Pd6TaSc in P4/mmm, uniaxial [110] strain of +1.5% | PET-OMat-S (machine-learned potential) | V/N 15.9 Å^3/atom
HfTi2NiSi4 in Pm, at 10 GPa | PET-OMat-S (machine-learned potential) | V/N 14.1 Å^3/atom
Si7C in P-43m, +1% uniaxial strain along [001] | GFN1-xTB (tight binding) | V/N 19.0 Å^3/atom
VNbZnCdO7 in P1 | CHGNet 0.3.0 (machine-learned potential) | V/N 14.9 Å^3/atom
Sn4S7Te in P3m1, (0001) biaxial strain, ε = +1.5% | PBE+D3(BJ) | V/N 23.9 Å^3/atom
In2PAs in P-4m2 | PET-OMat-S (machine-learned potential) | V/N 28.0 Å^3/atom
BaMnO3 in R3m, +4.5% biaxial strain in the (0001) plane | r²SCAN | V/N 13.9 Å^3/atom [experiment: unstrained BaMnO3 (P63/mmc): volume = 13.03 Å³/atom (diffraction)]
theophrastite (H2NiO2), (0001) biaxial strain, ε = +0.75% | vdW-DF-C09 | V/N 7.3 Å^3/atom [experiment: unstrained H2NiO2 (P-3m1): volume = 7.80 Å³/atom (293 K, diffraction)]
NbBa2LaO6 in P4/mmm | PBE | V/N 17.0 Å^3/atom [experiment: NbBa2LaO6 (C2/m): volume = 15.61 Å³/atom (300 K, diffraction)]
InAlN2 in R-3m, uniaxial [0001] strain of +2.25% | PBE | V/N 11.0 Å^3/atom
ZrHfO4 in Pc, (001) biaxial strain, ε = -1.5% | PBE | V/N 11.3 Å^3/atom
AlB6N7 in Fmm2 | GFN1-xTB (tight binding) | V/N 10.2 Å^3/atom
Sb in P4/mmm | PET-MAD-S 1.6 (machine-learned potential) | V/N 29.3 Å^3/atom [experiment: Sb (R-3m): volume = 29.96 Å³/atom (4 K, diffraction)]
Cu4Ni in R-3m | r²SCAN | V/N 11.2 Å^3/atom
InCu in P4/mmm | PW91 | V/N 18.0 Å^3/atom
LuPd2 in I4/mmm | PET-OMat-S (machine-learned potential) | V/N 18.4 Å^3/atom
MgZn in P63/mmc, +2.4% uniaxial strain along [0001] | MACE-MPA-0 (machine-learned potential) | V/N 18.3 Å^3/atom
Ge2Si in Imm2, at 8 GPa | r²SCAN | V/N 20.2 Å^3/atom
Ti2PbCaO6 in P4mm, uniaxial [110] strain of -2.4% | PBEsol | V/N 12.2 Å^3/atom
Al3As2Sb in P3m1, uniaxial [0001] strain of +0.75% | PBEsol | V/N 25.1 Å^3/atom
NbTiSi4 in F222 | LDA | V/N 13.9 Å^3/atom
Zr2SiN4 in Pm | LDA | V/N 14.2 Å^3/atom
Al2NiTa in Fm-3m | MACE-MPA-0 (machine-learned potential) | V/N 14.2 Å^3/atom
Sr3Ti4Mn2O15 in C2/m | PBE+U | V/N 12.4 Å^3/atom
Cs2BaV4O12 in P4/mmm | PBEsol | V/N 19.4 Å^3/atom
InCuO2 in P3m1 | PBE | V/N 14.5 Å^3/atom [experiment: InCuO2 (R-3m): volume = 13.60 Å³/atom (diffraction)]
MgZnO2 in P3m1, +1.6% uniaxial strain along [0001] | PET-OMat-S (machine-learned potential) | V/N 12.4 Å^3/atom
In3Cu in R-3m | PBEsol | V/N 21.5 Å^3/atom
Mn3TiO6 in R3 | MACE-MPA-0 (machine-learned potential) | V/N 11.1 Å^3/atom
NiCdO4 in Imma, at 6 GPa | PBEsol | V/N 12.5 Å^3/atom
TiO2 in C222_1 | rigid-ion Morse (force field) | V/N 23.3 Å^3/atom [experiment: TiO2 (P42/mnm): volume = 10.41 Å³/atom (diffraction)]
NbTaSb2O10 in Pm, (001) biaxial strain, ε = +1.2% | PET-MAD-S 1.6 (machine-learned potential) | V/N 13.9 Å^3/atom